| formula | space group | case | lab value | method | remark | result |
|---|---|---|---|---|---|---|
| C20H8S2 | P21/c, no. 14 | - | volume = 10.75 Å³/atom (173 K, diffraction) | rVV10 | - | volume 10.5 Å³ per atom |
| ZnFe2O4 | I41/amd | - | ZnFe2O4 (Fd-3m): density = 5.34 g/cm³ | GGA-PBEsol | doubtful | ρ 5.484 g/cm3; avg. NN distance rNN 1.971 Å; a-axis length 5.846 Å; cell length c 8.545 Å; average Fe-site bond length (6 nearest neighbors) 2.004 Å |
| VPd6In | P4/mmm, no. 123 | at a pressure of 2.5 GPa | - | GGA-PBEsol | - | D(E) averaged from about 0.2 eV below to about 0.2 eV above EF 0.548 states/eV per atom; near-EF spin polarization 22.66 %; maximum atom-resolved spin moment 0.170 Bohr magnetons |
| VPtSe2Te2 | Cm, no. 8 | parallel spins | - | HSE06+D3(BJ) | - | calculated E_gap 0.00 eV |
| PbCa3S4 | Cmmm, no. 65 | - | - | WC | - | calculated minimum vertical band gap 2.474 eV |
| Ca2SnO4 | Pbam, no. 55 | ε_biax = +3% in the (100) plane | - | r²SCAN | - | E_strain 18.22 meV atom⁻¹; mean biaxial stress (tension positive) 7.383 GPa |
| Fe2ZnSi | P4/mmm, no. 123 | +1.5% [001] uniaxial strain | - | PET-OMat-S (machine-learned potential) | - | volume 11.5 Å³ per atom |
| La6GdSe8 | Fm-3m, no. 225 | - | - | HSE | - | near-EF spin polarization 7.62 %; Voigt–Reuss–Hill shear modulus 35.32 GPa; Young's modulus E in the Hill approximation 89.36 GPa; C11 154.8 GPa; C12 17.69 GPa; C44 21.89 GPa |
| V2Se | P4/nmm | - | - | rev-vdW-DF2 | - | D(E) averaged from about 0.2 eV below to about 0.2 eV above EF 0.831 states/eV per atom |
| W2MoCo3 | Pmm2, no. 25 | ε_biax = -1.2% in the (010) plane | - | PET-OMat-S (machine-learned potential) | - | volume 13.2 Å³ per atom |
| SrAuP | I-4m2, no. 119 | - | - | GGA-PBEsol | - | volume 22.6 Å³ per atom |
| GdSnO | P4/nmm, no. 129 | - | - | GGA-PBEsol | - | total magnetic moment per atom 2.32 μB per atom |